DFT results

dicobalt boride (Co<sub>2</sub>B) (space group I4/mcm) by HSE12s (remark: doubtful: the cell isn't fully relaxed) => density of states within about 0.4 eV of the Fermi level 0.215 states/eV per atom, spin polarisation near the Fermi level -15.75 %, largest spin moment on one atom 2.011 μB [experiment: ordered moment = 0.8 μB (tetragonal CuAl2-type, for Co)]
1T-titanium ditelluride (space group P-3m1), substitutional Ge on the Ti site (GeTi), 11.1% Ge by r2SCAN+rVV10 => density of states within about 0.4 eV of the Fermi level 0.414 states/eV per atom
Ir<sub>4</sub>WTa<sub>3</sub> (space group Pmmm) by HISS => density of states within about 0.4 eV of the Fermi level 0.429 states/eV per atom
Zr5Sb3As (space group P63/mcm), In substituting for Sb, 1 in 12 by HSE => density of states within about 0.4 eV of the Fermi level 0.419 states/eV per atom
Ti5Si3 (space group P63/mcm) by HSE => density of states within about 0.4 eV of the Fermi level 0.412 states/eV per atom
Bi<sub>3</sub>TiBa (space group P6<sub>3</sub>/mmc), substitutional Ca on the Ba site (CaBa), 1 in 6 by r2SCAN+rVV10 => density of states within about 0.4 eV of the Fermi level 0.591 states/eV per atom
Ca5Pd2Ge (space group Fmmm) by N12 => density of states within about 0.4 eV of the Fermi level 0.546 states/eV per atom
TaNi2Al2Ge (space group I4/mmm) by HSEsol => density of states within about 0.4 eV of the Fermi level 0.199 states/eV per atom
TiMoS2SeTe (space group Pm) by r2SCAN+D3(BJ) => density of states within about 0.4 eV of the Fermi level 0.506 states/eV per atom
Y2TeSe (space group R3m), neutral Te-on-Se antisite, 28-atom cell by BEEF-vdW (remark: doubtful: the average over energy may be far from the value at the Fermi level itself, and can even change the other way) => density of states within about 0.4 eV of the Fermi level 0.380 states/eV per atom
CoPtNi2 (space group P4/mmm), neutral Pt vacancy, 32-atom cell by GGA-PBEsol => density of states within about 0.4 eV of the Fermi level 1.356 states/eV per atom, spin polarisation near the Fermi level -63.89 %, net spin moment of the cell 28.67 μB, largest spin moment on one atom 1.882 μB
Pd<sub>2</sub>F<sub>5</sub> (space group P-1), substitutional O on the F site (OF) (site 2 of 3), 1 in 20 by r²SCAN => density of states within about 0.4 eV of the Fermi level 0.483 states/eV per atom
NbHf<sub>3</sub>S<sub>8</sub> (space group P-3m1), neutral interstitial Nb (Nb<sub>i</sub>), 36-atom cell by SOGGA (remark: doubtful: the cells may differ in a second way, such as a distortion that only some of them made, so their differences needn't come from the stated change) => density of states within about 0.4 eV of the Fermi level 0.190 states/eV per atom
NbVMo6 (space group Amm2), Hf substituting for Nb, 1 in 4 by r2SCAN+SOC => density of states within about 0.4 eV of the Fermi level 0.515 states/eV per atom
Sn<sub>2</sub>TaS<sub>4</sub>Se<sub>2</sub> (space group P-3m1), substitutional Pb on the Sn site (PbSn), 1 in 8 by HISS => density of states within about 0.4 eV of the Fermi level 0.200 states/eV per atom
BaCaMgAu2 (space group I-4m2), neutral Ba vacancy, 25-atom cell by HSE => density of states within about 0.4 eV of the Fermi level 0.497 states/eV per atom